SrIn2 (space group I41/amd, no. 141) by vdW-DF-C09 -> formation enthalpy -0.4 eV per atom
K3Na6As2P (space group Immm, no. 71), +1.5% biaxial strain parallel to (010) by LDA -> calculated band gap 0.4 eV
AlSiTe3 (space group C2/m, no. 12) by DSH -> calculated band gap 1.8 eV
MgZnCdSe2Te (space group Cm, no. 8) by GGA-PBEsol -> isotropic aggregate VP 3.797 km s⁻¹, isotropic aggregate VS 1.853 km s⁻¹, Debye temperature derived from elastic moduli 205.4 K
Ba2Mg2Bi2O (space group P63/mmc) by r²SCAN -> mean atomic volume 30 Å^3/atom
Si2CN4 (space group Aea2) by r²SCAN (remark: without LO-TO splitting) -> highest phonon wavenumber at q = 0 (without LO–TO splitting) 2336 1/cm
AlInSbBi (space group Pmm2), -1.6% biaxial strain in the (010) plane by vdW-DF2 (remark: without LO-TO splitting) -> highest phonon wavenumber at q = 0 (without LO–TO splitting) 266 1/cm
InGa2AlO6 (space group P1, no. 1) by r²SCAN+D3(BJ) -> formation energy referenced to the R-3 phases of In3AlO6 and Ga3AlO6 26.66 meV atom⁻¹
Ti4IrZn (space group P4/mmm, no. 123) by HSE -> c33 175.3 GPa, c44 141.4 GPa, Poisson's ratio (Voigt–Reuss–Hill average) 0.245, isotropic aggregate VP 5.966 km s⁻¹, isotropic aggregate VS 3.466 km s⁻¹, Debye temperature derived from elastic moduli 457.6 K
Y2AlInO6 (space group Cm, no. 8), -3% biaxial strain parallel to (100) by r²SCAN (remark: without LO-TO splitting) -> highest phonon wavenumber at q = 0 (without LO–TO splitting) 789 1/cm
In4SnGeS2 (space group I-4) by TPSS -> formation enthalpy -0.2 eV per atom
MgSnP2 (space group I-42d, no. 122) by GGA-PBEsol -> bulk modulus 61 GPa
RhGa2In (space group I-4m2, no. 119) by GGA-PBEsol -> resistivity–mean free path product in the basal plane 9.252 10⁻¹⁶ Ω m², product of resistivity and electron mean free path along the c direction 13.47 10⁻¹⁶ Ω m²
In4PAsSb2 (space group I-4) by r²SCAN (remark: doubtful: the gap is so narrow that the bands may be inverted) -> effective mass of electrons 0.02 m_e
delafossite AgAlO2 (space group R-3m, no. 166) by r²SCAN (remark: without LO-TO splitting) -> highest phonon wavenumber at q = 0 (without LO–TO splitting) 713 1/cm; vs observed: highest zone-centre phonon = 711 cm⁻¹ (3-layer polytype, powder, Raman)
BaSr5Mg2Ag4 (space group I4/mmm, no. 139) by SevenNet-l3i5 (machine-learned potential) -> lowest optical phonon frequency at Γ (imaginary shown as negative) 34.93 1/cm